ZrTiSn2Se2 (P4mm); r²SCAN; a: 3.935 angstrom; c lattice constant: 8.236 angstrom; mass per unit volume: 6.960 g/cm^3; avg. NN distance rNN: 2.778 angstrom; shortest bond length from Ti to its first coordination sphere: 2.742 angstrom; longest Ti–X distance (X = first-shell neighbor): 2.984 angstrom
In₄Al₂N₃Sb₃ (#156); r2SCAN+rVV10; a: 3.292 angstrom; c lattice constant: 26.26 angstrom; mass per unit volume: 6.203 g/cm^3; avg. NN distance rNN: 2.318 angstrom; shortest bond length from In to its first coordination sphere: 2.090 angstrom; longest In–X distance (X = first-shell neighbor): 2.257 angstrom
CoPtNi2Al4 (P4mm); GGA-PBEsol; a: 2.882 angstrom; c lattice constant: 11.82 angstrom; mass per unit volume: 8.107 g/cm^3; avg. NN distance rNN: 2.492 angstrom
C₁₀H₁₄O₄Pt (#2); HSE06+D3; a: 5.788 angstrom; unit cell dimension b: 6.888 angstrom; c lattice constant: 7.892 angstrom; mass per unit volume: 2.410 g/cm^3; avg. NN distance rNN: 1.171 angstrom; shortest bond length from H to its first coordination sphere: 1.080 angstrom; vs measured: a = 5.724, b = 7.075, c = 7.942 Å (single crystal, 200 K, single-crystal X-ray diffraction, on the paper's own axes)